{"formula": "C54 TiSi2", "sg": "Fddd", "case": "(001) surface, 6.4 Å film", "measured": "TiSi2 (Fddd): work function = 4.1 eV", "xc": "DFT-LDA", "vacuum work function [eV]": 4.02}
{"formula": "beta-Co(1 1 0)", "case": "8.6-Å-thick slab", "measured": "Co (fcc, Fm-3m): work function = 5 eV", "xc": "GGA-PBEsol", "vacuum work function [eV]": 4.55}
{"formula": "tetragonal RuO2(1 0 0)", "sg": "P4_2/mnm, #136", "case": "11.2-Å-thick slab", "measured": "RuO2 (P42/mnm): work function = 5 eV", "xc": "r²SCAN", "vacuum work function [eV]": 5.81}
{"formula": "AlCo", "sg": "P-6m2", "case": "(11-20) surface, 5.4 Å film", "xc": "GGA-PBEsol", "vacuum work function [eV]": 4.20}
{"formula": "trigonal PdNiBi2(11-20)", "sg": "P-3m1, #164", "case": "6.4-Å-thick slab", "xc": "GGA-PBEsol", "vacuum work function [eV]": 4.34}
{"formula": "ε-FeSi(0 0 1)", "sg": "P2_13, #198", "case": "11.1-Å-thick slab", "xc": "WC", "remark": "doubtful", "vacuum work function [eV]": 4.45}
{"formula": "MoCo2B4", "case": "(001) slab, approximately 12 Å thick, with Fe on the outermost Co sites", "xc": "DFT-LDA", "vacuum work function [eV]": 5.12}
{"formula": "cubic Mg2Ge(3 1 1)", "case": "5.8-Å-thick slab", "xc": "r²SCAN", "vacuum work function [eV]": 4.29}
{"formula": "rhombohedral SnZnTeSe", "sg": "R3m, #160", "case": "two-dimensional crystal, 2-layer slab", "xc": "rev-vdW-DF2", "remark": "doubtful", "vacuum work function [eV]": 3.68}
{"formula": "hexagonal MnSe(10-10)", "sg": "P6_3/mmc, #194", "case": "9.8-Å-thick slab", "xc": "GGA-PBE", "remark": "not the ground state", "vacuum work function [eV]": 4.78}
{"formula": "monoclinic MnPS3", "sg": "C2/m, #12", "case": "two-dimensional crystal, 2-layer slab", "measured": "MnPS3 (layered MPS3 structure, C2/m): work function = 5.45 eV (few layers, 13 layers, (001) face, ARPES secondary electron cutoff)", "xc": "DFT-LDA", "remark": "not the ground state", "vacuum work function [eV]": 5.33}
{"formula": "MnP-type PtSi(0 0 1)", "case": "5.9-Å-thick slab", "measured": "PtSi (Pnma): work function = 4.97 eV", "xc": "r²SCAN", "vacuum work function [eV]": 4.81}